Within MACE-MPA-0 (machine-learned potential), intermetallic V₈CrMn [C2/m, No. 12] is found to have a volume of 12.8 Å³/atom.
Within r²SCAN+rVV10, MoCr₂AlC₂ (molybdenum chromium aluminum carbide) [P6₃/mmc, No. 194] is found to have a volume of 11.4 Å³/atom.
Within PBEsol, intermetallic Co₂Pt₂Cu₃ [R3m, No. 160] is found to have a volume of 12.5 Å³/atom.
Within r²SCAN-L, ZrV2C2 [Immm] is found to have a volume of 12.4 Å³/atom.
SrCd6ZnAg3 [Amm2] (at 2 GPa) was studied in r2SCAN, where its volume equals 21.4 Å³/atom.
Al₂TeO₆ [P3̄1m, No. 162] (biaxial ε∥ = +3%, (112̄0) plane) was studied in SCAN, where its volume equals 9.6 Å³/atom.
intermetallic Zr₃Fe₂Co [P4/mmm, No. 123] was studied in PBEsol, where its volume equals 15.3 Å³/atom.
Within HSE06, intermetallic HfPd₈ [I4/mmm, No. 139] is found to have a volume of 15.4 Å³/atom.
Ti2TaMoC3 [P-1] was studied in PET-MAD-S 1.6 (machine-learned potential), where its volume equals 11.8 Å³/atom.
MnFe5Co2 [Pmmm] was studied in vdW-DF2, where its volume equals 12.2 Å³/atom.
Experimentally, PbTe (Fm-3m) at ambient pressure has a volume of 33.73 Å³/atom (diffraction). B2 lead telluride (at 3 GPa) was studied in PBEsol, where its volume equals 28.2 Å³/atom.
Experimentally, Mg2SiO4 (Imma) at ambient pressure has a volume of 9.61 Å³/atom (diffraction). wadsleyite (magnesium orthosilicate) [Imma, No. 74] (at 20 GPa) was studied in PBEsol, where its volume equals 8.8 Å³/atom.
Within rVV10, CSe₂ (carbon diselenide) [Pa3̄, No. 205] (at 1.5 GPa) is found to have a volume of 26.0 Å³/atom.
intermetallic RuCo₂Ni [Cm, No. 8] (at 4 GPa) was studied in PBEsol, where its volume equals 10.9 Å³/atom.
Within HISS, Nb3Ni2 [P63/mmc] is found to have a volume of 16.1 Å³/atom.
Nb8Au [I4/mmm] (-1% biaxial strain in the (001) plane) was studied in r2SCAN, where its volume equals 17.8 Å³/atom.